1. Mn2CrSrF8(100) surface (Cmmm), 10.5 Å slab: AM05 (remark: not the ground state) largest spin moment on one atom 4.689 μB
2. Cr2Ag2SiS6(010) surface (C2/m), 5.1 Å slab: HSE06 (remark: not the ground state) largest spin moment on one atom 3.233 μB
3. Mg4MnSTe4 (I-4): HSE06 largest spin moment on one atom 4.550 μB
4. VMg2Br6 (C2/m), 2D form, 2 monolayers: TASK largest spin moment on one atom 2.786 μB
5. BaAg2VS4 (I222): HSE06 largest spin moment on one atom 0.995 μB
6. MnTi2Ba3O9 (P-3m1): vdW-DF2 largest spin moment on one atom 2.544 μB
7. MnSe (R-3m): HSEsol (remark: not the ground state) largest spin moment on one atom 4.560 μB
8. WMoV2O10 (P-4): BEEF-vdW (remark: doubtful) largest spin moment on one atom 0.929 μB
9. SrWGaO5 (C2/c), V substituting for W, 1 in 4: r²SCAN largest spin moment on one atom 1.488 μB
10. Sn2MoO6 (P4_2/mnm): HSE06 largest spin moment on one atom 1.281 μB
11. Tl2MnSiSe4 (I-42m), (100) surface, 4.0 Å film: r2SCAN+rVV10 (remark: not the ground state) largest spin moment on one atom 4.475 μB
12. V3Se4(0001) surface (P6_3/m), 8.3 Å slab: r²SCAN largest spin moment on one atom 2.286 μB
13. OsKOCl4 (C2/m), 2D form, 2 monolayers: vdW-DF2 (remark: doubtful) largest spin moment on one atom 0.000 μB
14. FrVTe2 (C2/c), (001) surface, 11.3 Å film: v2-sregTM largest spin moment on one atom 2.098 μB
15. NbBa2N3 (C2/c), neutral niobium-site vacancy (VNb), 24-atom supercell: r²SCAN (remark: doubtful) largest spin moment on one atom 1.569 μB
16. MnAg2Cl5 (P1): r²SCAN largest spin moment on one atom 3.756 μB
17. CrAs2 (Pnn2): LDA largest spin moment on one atom 2.722 μB
18. TiAgF6 (P-1), neutral Cu interstitial, 32-atom cell: r²SCAN largest spin moment on one atom 0.812 μB
19. CoCaF5 (C2/c): r2SCAN+rVV10 (remark: not the ground state) largest spin moment on one atom 3.180 μB
20. SnH2F2 (P2_1), indium at the tin position (InSn), substituted fraction x = 1/6: GGA-PBEsol (remark: doubtful: differences from other cells or methods may come from unequal k-meshes, smearings or other settings) largest spin moment on one atom 0.409 μB
21. TlNiGaF6 (P312): AM05 largest spin moment on one atom 1.637 μB
22. RuRb2I6(111) surface (Fm-3m), 6.4 Å slab: r²SCAN largest spin moment on one atom 1.528 μB
23. ReW3MoS9Te (Cm): HSE06+D3(BJ) largest spin moment on one atom 0.703 μB, energy of mixing from Mo4ReS9Te and W4ReS9Te in the Cm structure 1.564 meV/atom
24. ZnCuP2O7 (C2): r²SCAN largest spin moment on one atom 0.740 μB
25. SnVSe4, sulfur at the selenium position (S_Se) (next to 2 Sn and 1 V) in a sheet, 4.17% S substitution: HSE06 (remark: doubtful: the cells may differ in a second way, such as a distortion that only some of them made, so their differences needn't come from the stated change) largest spin moment on one atom 1.791 μB
26. ZrBaSiO5 (C2/c), neutral interstitial hydrogen (H_i), 32-atom supercell: HSE06 (remark: doubtful: differences from other cells or methods may come from unequal k-meshes, smearings or other settings) largest spin moment on one atom 0.541 μB
27. β-AlAgO2, ruthenium at the silver position (RuAg), substituted fraction x = 1/8: r²SCAN largest spin moment on one atom 2.413 μB
28. SrMnPdAs2 (I-4m2), (100) surface, 6.2 Å film: HSEsol largest spin moment on one atom 3.987 μB
29. CrI3 (P-31m): LDA largest spin moment on one atom 2.803 μB; vs expt.: CrI3 (R-3): ordered moment 3 μB (for Cr, 4 K, neutron powder diffraction)
30. TaBiBa2O6 (R-3), tin at the tantalum position (SnTa), substituted fraction x = 1/4: r2SCAN+D3(BJ) largest spin moment on one atom 0.070 μB
31. MoZrO5 (C2/c), hydrogen at the oxygen position (HO) (site 2 of 3), substituted fraction x = 1/20: DD-r2SCANH (remark: doubtful: the result may have an error that comes from the set-up or the analysis) largest spin moment on one atom 0.467 μB
32. VNbO4 (I41/a), (001) surface, 7.6 Å film: GGA-PBEsol largest spin moment on one atom 1.449 μB